Calculated properties

With GGA-PBE, we obtain for tetragonal ordered Hf<sub>0.5</sub>Zr<sub>0.5</sub>O<sub>2</sub> (I4<sub>1</sub>/a) (-0.8% uniaxial deformation along [001]) an energy relative to the unstrained cell of 0.685 meV/atom and a uniaxial stress, positive in tension of -2.146 GPa. Calculations on monoclinic NaCu<sub>3</sub>Ru<sub>2</sub>S<sub>6</sub> (C2/m) (shear strain of +2.25% between the [100] and [010] directions) with GGA-PBEsol yield a computed band gap of 0.0 eV. Calculations on tetragonal Fe<sub>2</sub>Co<sub>2</sub>Au<sub>3</sub> (I4mm) with GGA-PBE yield a computed band gap of 0.0 eV. With PW91, we obtain for tetragonal HgBa<sub>2</sub>CuO<sub>4</sub> (P4/mmm) a density of states within about 0.2 eV of the Fermi level of 0.089 states/eV per atom. Calculations on monoclinic GaAlB<sub>2</sub>N<sub>4</sub> (Pm) with GGA-PBE yield a lowest optical phonon at the zone centre (negative if imaginary) of 202.8 cm⁻¹, a mean electronic relative permittivity of 5.199 and a long-wavelength refractive index (mean over directions) of 2.280. With LAK, we obtain for trigonal TiMoS<sub>2</sub>Se<sub>2</sub> (P3m1) (cell parameters taken from WMoS<sub>2</sub>Se<sub>2</sub>) a density of states within about 0.2 eV of the Fermi level of 0.103 states/eV per atom. Calculations on monoclinic Na<sub>4</sub>FeO<sub>3</sub> (Cc) (moments aligned ferromagnetically) with r²SCAN yield a lattice constant a of 10.84 Å, a lattice constant b of 5.756 Å, a lattice constant c of 8.184 Å, a density of 2.787 g/cm³, a mean distance to the nearest neighbour of 2.073 Å and a β of the conventional cell of 113.9 °. In experiments on Na4FeO3 (Cc), a = 10.967, b = 5.82, c = 8.224 Å (diffraction, on the paper's own axes) and the density is 2.75 g/cm³ (single crystal). Calculations on hexagonal Zr<sub>2</sub>CSe (P6<sub>3</sub>/mmc) (cell parameters taken from Zr<sub>2</sub>CS) with TPSS yield a density of states within about 0.2 eV of the Fermi level of 0.182 states/eV per atom. With PBE+D3(BJ), we obtain for hexagonal ordered W<sub>0.75</sub>Mo<sub>0.25</sub>S<sub>2</sub> (P-6m2) (+2.4% uniaxial deformation along [0001]) (remark: without LO-TO splitting) a highest zone-center phonon of 466 cm-1. Calculations on PdMoSe4 (P2/m) (on the lattice of PtMoSe4) with LDA yield a density of states within about 0.2 eV of the Fermi level of 0.637 states/eV per atom. Calculations on VWSe2Te2 (P-6m2) with rev-vdW-DF2 yield a volume of 23 Å³/atom. Calculations on fcc Ir with r²SCAN (remark: doubtful) yield a volume of 14 Å³/atom. Measurements on Ir (Fm-3m) find a volume of 14.15 Å³/atom (diffraction).